GeAs (I4mm), (100) surface, 13.1 Å film; DFT-PBE; electronic density of states near the Fermi level (within about 0.2 eV) 0.461 states/eV per atom
cinnabar-type HgSe (P3121), (10-10) surface, 6.2 Å film; DFT-r2SCAN; electron affinity χ 4.44 eV
(110)-oriented body-centered cubic gold surface, 11.5 Å thick; PW91 (remark: doubtful: it includes the strain energy of another functional's geometry); surface formation energy 0.67 J/m²; vs measured: Au (Fm-3m): mean surface energy 1.41 J/m² (near melting point)
Li6CdCl8 (Fm-3m, cubic); PBEsol+D3(BJ) (remark: doubtful); direction-averaged hole mass mh (harmonic mean) 1.287 m0
(100)-oriented Ti4CN surface (I-4m2, tetragonal), 8.3 Å thick; DFT-PBEsol; surface formation energy 2.04 J/m²
TiTaAlC (P-3m1, trigonal), Mo_Ti center, 1 out of 8; DFT-PBEsol; electronic density of states near the Fermi level (within about 0.4 eV) 0.358 states/eV per atom
W2MoSi6 (Fmmm); DFT-PBE; electronic density of states near the Fermi level (within about 0.2 eV) 0.083 states/eV per atom; G_Hill 186.9 GPa; Hill Young's modulus EH 434.3 GPa
ordered Sc0.5In0.5N (C2/m, monoclinic); DFT-PBE; average volume per atom 12.2 Å³/atom
InGa3Se2S2 (P3m1, trigonal), Ge_Ga center (next to 1 Ga and 3 S), doped with 16.7% germanium; PBE+D3(BJ); lattice constant a 3.788 Å; cell length c 15.80 Å; ⟨d⟩ from the doped site to its 4 NNs 2.415 Å; ΔV_atom/V_atom 1.286 %
orthorhombic BTO, F_O center (next to 2 Ti), 1 out of 18; DFT-PBE; energy of substitution -0.33 eV
Si5GeC2 (P-42m); PET-OMAD-S (machine-learned potential); average volume per atom 14.8 Å³/atom
RhCuF8 (Imm2, orthorhombic); SevenNet-l3i5 (machine-learned potential) (remark: without LO-TO splitting); highest-frequency Γ mode without LO–TO splitting 608 cm⁻¹
NiPS4 (C2/m, monoclinic); r2SCAN+rVV10; total magnetic moment per atom 0.17 Bohr magnetons per atom
Pt4GeSi (C2/m), (010) surface, 4.0 Å film; DFT-PBE; electronic density of states near the Fermi level (within about 0.2 eV) 0.505 states/eV per atom
(10-10)-oriented wurtzite mercury sulfide surface (P63mc, hexagonal), 3.6 Å thick; r2SCAN+D4 (remark: doubtful: it includes the strain energy of another functional's geometry); surface formation energy 0.25 J/m²
(110)-oriented cubic gallium phosphide surface, 11.5 Å thick; DFT-PBEsol; surface formation energy 0.88 J/m²; vs measured: surface energy 1.9 J/m² (zinc-blende, (110) face)
InGa3Al2P6 (P1, triclinic); PET-OMAD-S (machine-learned potential); enthalpy of formation -0.41 eV atom⁻¹
ordered Ga1.5Al0.5O3 (Cm, monoclinic), v_Ga× center (site 1 of 3), supercell of 30 atoms; DFT-PBE; average displacement of first-nearest-neighbor atoms away from the defect site 0.175 Å; largest displacement of a host atom 0.343 Å
Heusler MnFe2Al, Fe_Mn× center, vs. pure elements, 32 atoms/cell; MACE-MPA-0 (machine-learned potential); ΔEf 0.19 eV
PbGe3Te4 (Cm, monoclinic), Ge_Te× center (site 3 of 3), vs. pure elements, 24 atoms/cell; MACE-MPA-0 (machine-learned potential); ΔEf 1.32 eV
SnPtSe4 (P2/m, monoclinic), free-standing 2D crystal, 2-layer; optB88-vdW; valence band maximum below the vacuum level 5.79 eV
Tl6SiGeF14 (Cmmm, orthorhombic); DFT-r2SCAN; enthalpy of formation -2.52 eV atom⁻¹
ordered Zr0.5Ti0.5N (Pmmn, orthorhombic); SevenNet-0 (machine-learned potential); enthalpy of formation -1.72 eV atom⁻¹
(100)-oriented ordered Ge0.5Si0.5O2 surface (Cmmm, orthorhombic), 15.2 Å thick; HSE06@PBE; calculated band-gap energy 4.82 eV
TiSiO4 (Cmmm); DFT-HSE06; calculated Eg^dir 2.606 eV
ZrSSe (R3m, rhombohedral), free-standing 2D crystal, 1 layer thick; r2SCAN+rVV10 (remark: doubtful: it includes the strain energy of another functional's geometry); enthalpy of formation -1.46 eV atom⁻¹
ThRu2Ge2 (I4/mmm, tetragonal); DFT-r2SCAN; lattice constant a 4.287 Å; cell length c 9.920 Å; density 10.56 g cm⁻³; average nearest-neighbor distance 2.611 Å; closest atom–atom distance 2.444 Å
BaSiN2 (Cmce, orthorhombic); HSE06@PBE; calculated band-gap energy 4.17 eV; vs measured: band gap 4.1 eV (powder, diffuse reflectance)
ordered Ta0.5Nb0.5Ru3 (C2/m, monoclinic), v_Ta× center, supercell of 32 atoms; DFT-r2SCAN; electronic density of states near the Fermi level (within about 0.4 eV) 1.079 states/eV per atom
yttrium tantalate (YTaO4) (I-4m2, tetragonal), (100)-oriented surface, 4.0 Å thick; DFT-PBE; calculated Eg^dir 4.702 eV; vs measured: bulk YTaO4 (C2/c): optical gap 5.0 eV (single crystal, absorption edge from Tauc plots of polarized transmittance)
(101)-oriented ThCr2Si2-type BaCo2As2 surface, 3.8 Å thick; DFT (LDA); work function Φ 4.28 eV
WMoS4 (Cm), sheet, 2 layers; MS2 (remark: doubtful); valence band maximum below the vacuum level 5.53 eV